Computed values

With AM05, we obtain for B6Ba in No. 221 ((111) plane strained biaxially by -1.5%) an average volume per atom of 10.7 Å³/atom. Experimentally, unstrained B6Ba (Pm-3m) has a volume of 11.11 Å³/atom (diffraction).
With PBEsol, we obtain for CoPtSi4 in No. 123 (constrained to the CoNiSi4 lattice) a mean distance to the closest neighbouring atom of 2.272 Å and a ⟨dNN⟩ (Pt site, 8-fold coordination) of 2.383 Å.
With PBEsol, we obtain for ordered Ta0.6Nb0.4Ru in No. 123 ((110) plane strained biaxially by -3%) an average volume per atom of 15.1 Å³/atom.
With r²SCAN, we obtain for ordered Si0.5Ge0.5 in No. 11 ((001) plane strained biaxially by -1%) a computed direct band gap of 0.651 eV.
Calculations on InScMn2O6 in P-3m1 (-3.6% biaxial strain in the (0001) plane) with PBEsol yield an a-axis length of 3.230 Å, a c-axis length of 11.90 Å, a theoretical density of 5.646 g/cc, a mean distance to the closest neighbouring atom of 1.945 Å, a minimum first-shell distance around O of 1.865 Å and a maximum distance from O to its first-shell neighbors of 1.939 Å.
Calculations on MoSiC2 in P-4m2 (+3% biaxial strain in the (001) plane, other dimensions held) with PBE yield a mean distance to the closest neighbouring atom of 1.990 Å, a minimum first-shell distance around Mo of 2.069 Å and a maximum distance from Mo to its first-shell neighbors of 2.069 Å.
Calculations on SSeW in No. 160 with WC yield a computed direct band gap of 1.812 eV. When SSeW (alloy, P63/mmc) is measured, the optical gap is 1.77 eV (1 layer, micro-photoluminescence peak).
With PET-OMAD-S (machine-learned potential), we obtain for β-O2Pb in No. 136 an average volume per atom of 14.3 Å³/atom. In the lab, it shows a volume of 13.88 Å³/atom (diffraction).
With PBE, we obtain for C3Mo2Ta in No. 187 (uniaxial [0001] strain of +0.8%) an a-axis length of 2.955 Å, a c-axis length of 17.23 Å, a theoretical density of 10.42 g/cc, a mean distance to the closest neighbouring atom of 2.209 Å, a minimum first-shell distance around Ta of 2.244 Å and a maximum distance from Ta to its first-shell neighbors of 2.296 Å.
With PBE, we obtain for GaO8P2Sc in No. 81 ((001) plane strained biaxially by +2%) an electron effective mass m* of 0.70 m0.
With PBEsol, we obtain for AlAs3In2 in No. 9 ((010) plane strained biaxially by -1%) an a-axis length of 7.205 Å, a b-axis lattice constant of 12.71 Å, a c-axis length of 7.204 Å, a theoretical density of 5.138 g/cc, a mean distance to the closest neighbouring atom of 2.505 Å and a minimum first-shell distance around As of 2.447 Å.
Calculations on La3O14SiV5 in No. 1 with PBE+U yield an a-axis length of 5.266 Å, a b-axis lattice constant of 8.238 Å and a c-axis length of 8.265 Å.
Calculations on ordered Ba0.5Sr0.5HfO3 in No. 123 (uniaxial [001] strain of +2.4%) with PBE0@PBE yield a computed band gap Eg of 6.06 eV.
With r2SCAN+rVV10, we obtain for C2HfSi in No. 186 an electron effective mass m* of 0.53 m0.
With r²SCAN, we obtain for Hf3TiCN3 in P4mm (+2% biaxial strain in the (110) plane) a strain perpendicular to the (110) plane of -0.853 %.
With r²SCAN, we obtain for Mo2N3Nb in No. 187 ((10-10) plane strained biaxially by -0.5%) a near-Fermi-level density of states (DOS, window half-width ≈ 0.4 eV) of 0.418 states/eV per atom, an elastic strain energy of 1.112 meV/atom and an average in-plane stress (σxx + σyy)/2 (tensile > 0) of -3.399 GPa.